double perovskite Pb2MgTeO6 in Fm-3m, +1% biaxial strain in the (001) plane
functional: r2SCAN meta-GGA
remark: without LO-TO splitting
highest Γ-point phonon frequency: 768 cm-1
measured: unstrained Pb2MgTeO6 (Fm-3m): highest zone-centre phonon 761 cm⁻¹ (powder, Raman)